First-principles data

crystal; symmetry; case; experiment; theory; remark; result
LiInO₂; P4/nmm; -; -; PBE+D3(BJ); -; "lattice constant a 3.324 Å; lattice constant c 8.366 Å; density 5.525 g/cm³; mean distance to the nearest neighbour 1.985 Å; shortest distance from In to its first shell of neighbours 1.974 Å; longest distance from In to its first shell of neighbours 2.384 Å"
beta-HgS; F4̄3m; -; C11 = 81.3 GPa (cubic), C12 = 62.2 GPa (β, 300 K), C44 = 26.4 GPa (β, 300 K); DFT (PBE); -; "shear modulus (Hill average) 15.35 GPa; Young's modulus (Hill average) 41.81 GPa; elastic constant C11 61.23 GPa; elastic constant C12 45.31 GPa; elastic constant C44 23.78 GPa; Poisson's ratio (Hill average) 0.362"
B2 VFe; -; -; ordered moment = 0.91 μB (for Fe, ordered alloy, average Fe moment); r2SCAN meta-GGA; doubtful; "density of states within about 0.2 eV of the Fermi level 0.869 states/eV per atom; mean Fermi velocity 3.717 10⁵ m/s; spin polarisation near the Fermi level 18.98 %; largest spin moment on one atom 2.460 μB"
Mg3PSb; Pmm2; -; -; PET-OMAD-S (machine-learned potential); -; volume 25.0 Å³/atom
TaAl; P4/mmm; -; -; r2SCAN meta-GGA; -; mean Fermi velocity 5.736 10⁵ m/s
β-SnTe; -; -; volume = 31.45 Å³/atom (diffraction); r2SCAN meta-GGA; -; volume 32.3 Å³/atom
Si8C7Ge; P3m1; -; -; rev-vdW-DF2; -; volume 12.0 Å³/atom
ordered In₀.₅Al₀.₅Bi; Pmmm; -; -; DFT (PBE); -; formation energy 0.14 eV/atom
rock-salt BaSe; Fm-3m; -; band gap = 3.6 eV; LDA (VWN); -; calculated band gap 1.87 eV
Lu2YSc3O9; P3m1; -3% biaxial strain in the (0001) plane; -; AM05; -; electron effective mass 1.26 m_e
Cr₂Tl; I4/mmm; +1.5% uniaxial strain parallel to [001]; -; r2SCAN meta-GGA; -; volume 15.0 Å³/atom
KCoSe2; C2/c; -; -; DFT (PBE); not the ground state; magnetic moment 0.12 μB/atom
FePtAuNi; Pmmm; -; -; EAM (force field); not the ground state; lowest optical phonon at the zone centre (negative if imaginary) 91.93 cm⁻¹
BaCaTi2O6; Fm-3m; -; -; WC; -; calculated smallest direct gap 1.833 eV
TaPbSe₂; P6̄m2; -3% axial strain along [112̄0] at fixed cross-section; -; DFT (PBE); -; "density of states within about 0.2 eV of the Fermi level 0.391 states/eV per atom; mean Fermi velocity 5.093 10⁵ m/s; uniaxial stress, positive in tension -4.184 GPa"
Fe₂RuNi; P2/m; -; -; DFT (PBEsol); -; mean distance from the Ru site to its 12 nearest neighbours 2.529 Å